Computed values

| crystal | space group | case | functional | remark | result | experiment |
|---|---|---|---|---|---|---|
| titanium iridium rhodium arsenide Ti4IrRh3As4 | P-43m | - | HSE06 hybrid DFT | - | computed lowest direct band-gap energy E_dir 1.707 eV; hole eff. mass (directional harmonic avg.) 0.487 mₑ | - |
| intermetallic Fe4CoGa5 | P4/mmm | - | GGA-PBEsol | - | magnetization M 0.25 μB/atom | - |
| praseodymium titanium germanide PrTiGe | P4/nmm | +1.6% (100) biaxial strain | GGA-PBEsol | doubtful | magnetization M 0.75 μB/atom | - |
| AgBr6MnSnTl | R3 | - | MACE-MPA-0 (machine-learned potential) | - | atomic volume 32.2 A^3/atom | - |
| intermetallic Ru2CoAl2 | I4/mmm | - | r2SCAN+rVV10 | - | density of electronic states g(E) within roughly 0.2 eV on either side of the Fermi level 0.347 states/eV per atom; spin polarization near the Fermi level -2.06 %; largest atomic spin magnetic moment 2.274 μB | - |
| intermetallic Cr2MoZn12 | I4/m | constrained to the Cr2MoAu12 lattice | GGA-PBEsol | - | magnetization M 0.50 μB/atom | - |
| ordered Ta0.5Nb0.5B2 | Immm | - | HSEsol+SOC | - | density of electronic states g(E) within roughly 0.4 eV on either side of the Fermi level 0.268 states/eV per atom | - |
| aluminum copper sulfide AlCuS2 | R-3m | - | HSE06 hybrid DFT | - | computed lowest direct band-gap energy E_dir 3.403 eV; hole eff. mass (directional harmonic avg.) 0.636 mₑ | AlCuS2 (I-42d): hole mass = 1.1 m_e (single crystal, heavy holes, topmost valence band V1, from exciton translation mass 1.0-1.3, exciton reflectivity analysis); AlCuS2 (chalcopyrite, I-42d): band gap = 3.49 eV |
| ordered Mg0.5Cd0.5Se | Amm2 | - | GGA-PBEsol | - | median optical excitation energy 5.269 eV | - |
| C24H16S2 | P21/c | at 1 GPa | HSE06+D3 | - | computed lowest direct band-gap energy E_dir 2.531 eV | - |
| Cl2CsHgNO3 | P6_3/mmc | +0.5% (10-10) biaxial strain | r2SCAN meta-GGA | - | CBM effective mass 1.08 mₑ | - |
| intermetallic Ta4Mo3 | C2/m | +1% (001) biaxial strain | MACE-MPA-0 (machine-learned potential) | - | atomic volume 17.2 A^3/atom | - |
| Sr2HfRhO6 | Fm-3m | at 10 GPa | LAK | - | density of electronic states g(E) within roughly 0.2 eV on either side of the Fermi level 0.496 states/eV per atom | - |
| ordered Al2Te1.5S1.5 | Cm | - | GGA-PBEsol | - | computed band gap E_g 2.23 eV | - |
| Ga2Ge2NY2 | I4/mmm | under 7.5 GPa | GGA-PBEsol | - | density of electronic states g(E) within roughly 0.2 eV on either side of the Fermi level 0.414 states/eV per atom | - |
| In4GaAsSb4 | Imm2 | +0.8% biaxial strain in the (001) plane | SOGGA | doubtful | E(ε) − E(0) 0.732 meV per atom | - |
| Cl4H2Sn2 | P2_1/c | - | rVV10 | - | computed lowest direct band-gap energy E_dir 2.789 eV | - |
| ZrPdHg2 | P4/mmm | - | GGA-PBEsol | doubtful | avg. Fermi velocity v_F 3.887 10⁵ m/s | - |
| Hf2S2Se4W | P3m1 | +2.4% [1-100] uniaxial strain | r2SCAN+rVV10 | - | E(ε) − E(0) 5.216 meV per atom; uniaxial stress σ (positive in tension) 3.127 GPa | - |
| NOV4 | I4_1md | - | r2SCAN meta-GGA | - | ΔE_f -1.17 eV/atom | - |
| Cl6GeIn2 | P-3m1 | - | HSE06 hybrid DFT | - | computed band gap E_g 2.01 eV | - |
| intermetallic W2Ag4CuNi | P4/nmm | - | r2SCAN meta-GGA | - | crystal density 12.62 g cm⁻³; nearest-neighbor distance averaged over all atoms 2.761 Å; a-axis lattice constant 3.905 Å; unit-cell parameter c 15.90 Å; mean distance between the silver site and the 12 closest atoms 2.778 Å | - |
| Ca3Re2O7 | I4/mmm | - | HSE06 hybrid DFT | - | density of electronic states g(E) within roughly 0.4 eV on either side of the Fermi level 0.263 states/eV per atom | - |
| C6H8N2O2 | P2_1/c | +1.2% (001) biaxial strain | HSE06+D3(BJ) | - | atomic volume 8.8 A^3/atom | unstrained C6H8N2O2 (P21/c): volume = 9.31 Å³/atom (293 K, diffraction) |
| intermetallic PdAgCu3 | C2/c | - | HSE12 | - | computed band gap E_g 0.00 eV | - |
| As2CuO6Pt | R3 | - | MACE-MPA-0 (machine-learned potential) | - | lowest zone-centre optic mode frequency (negative when imaginary) 63.42 1/cm | - |
| ZnSnSb2 | I-42d | - | HSE06 hybrid DFT | - | computed lowest direct band-gap energy E_dir 0.480 eV | band gap = 0.4 eV (chalcopyrite, 298 K) |
| intermetallic TaV3Pd4 | Amm2 | - | GGA-PBEsol | - | atomic volume 14.4 A^3/atom | - |
| Mo3Se5Te3Ti | Cm | - | OFR2 | - | density of electronic states g(E) within roughly 0.4 eV on either side of the Fermi level 0.388 states/eV per atom | - |
| Ru2Nb2C3 | C2/m | -1% biaxial strain in the (010) plane | GGA-PBEsol | - | computed band gap E_g 0.00 eV | - |
| cerium iridium aluminum germanide CeIrAl4Ge2 | P4/mmm | - | PET-OMat-S (machine-learned potential) | - | C44 53.31 GPa; isotropic Poisson ratio (VRH) 0.278; polycrystalline longitudinal sound velocity 4.923 km/s; S-wave velocity of the polycrystalline material 2.732 km/s; Debye temperature Θ_D from the average sound velocity 340.4 K | - |
| Ge11Si2Sn | R3m | under 4 GPa | r2SCAN meta-GGA | - | a-axis lattice constant 3.963 Å; unit-cell parameter c 68.09 Å; crystal density 5.238 g cm⁻³; nearest-neighbor distance averaged over all atoms 2.408 Å; shortest Ge nearest-neighbour distance 2.364 Å; longest Ge–X distance (X = first-shell neighbor) 2.592 Å | - |